Simulation summary

## Ag2VAlO4 (P-3m1)
DFT (PBE) results
unit-cell edge length a: 2.937 angstrom
unit-cell edge length c: 12.69 angstrom

## rhombohedral S5 Se1 Sn3 (R3, no. 146), atomically thin sheet, 2L
PET-OMAD-S+D3(BJ) (machine-learned potential) results
energy of cleavage: 0.5 J m⁻²

## TeS3 (Im-3m), P substituting for Te, 1 in 8
DFT-LDA results
ΔE_sub: -0.5 eV

## Mg2Zn3S4Se (Cm), neutral Se-on-S antisite (site 2 of 4), 30-atom cell, from the pure elements
SevenNet-l3i5 (machine-learned potential) results
defect formation energy: 0.2 eV

## PbGeSi4N8 (Pm)
HSE06@PBE results
theoretical E_gap: 2.8 eV

## SnBiSbTe4 (R3m)
r²SCAN+rVV10 results
theoretical smallest direct gap: 0.385 eV

## rhombohedral Ge1 Sb2 Te4 (R-3m, no. 166), gold dopant on a germanium site, on 1 of 4 sublattice sites
DFT (PBEsol) results
remark: doubtful
ΔE_sub: -0.2 eV

## tetragonal N1 Ru1 Ta1(1 0 0) surface (P4/nmm, no. 129), 7.6 Å thick film
DFT (PBE) results
D(E) averaged from about 0.2 eV below to about 0.2 eV above E_F: 0.519 states/eV per atom

## 4Ha-NbSe2, atomically thin sheet, 3L
PBE+D3(BJ) results
energy of cleavage: 0.6 J m⁻²

## tetragonal ordered HfTa0.5Nb0.5C2 (P4/mmm, no. 123)
DFT (PBE) results
D(E) averaged from about 0.2 eV below to about 0.2 eV above E_F: 0.280 states/eV per atom
Hill shear modulus: 206.6 GPa
polycrystalline Young's modulus (Hill): 496.6 GPa
elastic constant C11: 540.5 GPa
elastic constant C12: 177.1 GPa
elastic constant C13: 111.0 GPa

## tetragonal Al1 F4 Tl1 (P4/mmm, no. 123), oxygen dopant on a fluorine site (1-fold site), 6.25% O-doped
DFT (PBEsol) results
net spin magnetic moment per cell: 1 μB
maximum atom-resolved spin moment: 0.558 μB

## hexagonal N2 Ta1 W1 (P-6m2, no. 187), oxygen dopant on a nitrogen site, 5.56% O-doped
r2SCAN meta-GGA results
D(E) averaged from about 0.4 eV below to about 0.4 eV above E_F: 0.371 states/eV per atom

## rhombohedral Mg1 O3 Os1 (R-3c, no. 167)
MACE-MPA-0 (machine-learned potential) results
B_0: 179 GPa

## Ti2CoCu (P21/m), (010) surface, 6.0 Å film
DFT-LDA results
work function Φ: 3.7 eV

## rhombohedral As1 Br1 Mo1 (R3m, no. 160), atomically thin sheet, layer count 1
PBE+D3(BJ) results
avg. NN distance r_NN: 2.585 angstrom
out-of-plane distance between the outermost atoms: 3.554 angstrom
unit-cell edge length a: 3.255 angstrom

## Bi2PCl2I (Pmn21)
PBE+D3(BJ) results
V/N: 31 A^3/atom

## tetragonal Ca2 N2 Zn1 (I4/mmm, no. 139)
DFT (PBEsol) results
unit-cell edge length a: 3.550 angstrom
unit-cell edge length c: 12.46 angstrom
ρ: 3.670 g/cm^3
avg. NN distance r_NN: 2.044 angstrom
mean bond length at the Ca site for 5-fold coordination: 2.490 angstrom
experiment: a = 3.583, c = 12.658 Å (diffraction)

## Sb2 Te3, atomically thin sheet
DFT (PBE) results
IP: 5.0 eV

## ferroelectric LiTaO3 (R3c), (11-20) surface, 5.2 Å film
DFT (PBEsol) results
IP: 6.3 eV

## sphalerite (ZnS)
DFT (PBE) results
ε(0): 9
experiment: static permittivity 8.37 (cubic (-43m))

## GeSiO4 (C2221), (110) surface, 15.0 Å film
DFT (PBEsol) results
surface energy per unit area: 1.0 J m⁻²

## TiVO3 (R3c), neutral O interstitial, 40-atom cell
AM05 results
remark: not the ground state; doubtful: the moment doesn't fit the electron count, so bands are partly filled on this k-mesh
net spin magnetic moment per cell: 19.7 μB
maximum atom-resolved spin moment: 2.117 μB

## tetragonal ordered W0.875Mo0.125 (P-4m2, no. 115), neutral tungsten-on-molybdenum antisite, 32-atom host supercell, Mo-rich regime
rSCAN results
remark: doubtful: it includes the strain energy of another functional's geometry
defect formation energy: -0.1 eV

## L12 Fe3Ni (Pm-3m)
DFT (PBEsol) results
ρ: 8.935 g/cm^3
avg. NN distance r_NN: 2.459 angstrom
unit-cell edge length a: 3.477 angstrom
mean bond length at the Fe site for 12-fold coordination: 2.459 angstrom
mean bond length at the Ni site for 12-fold coordination: 2.459 angstrom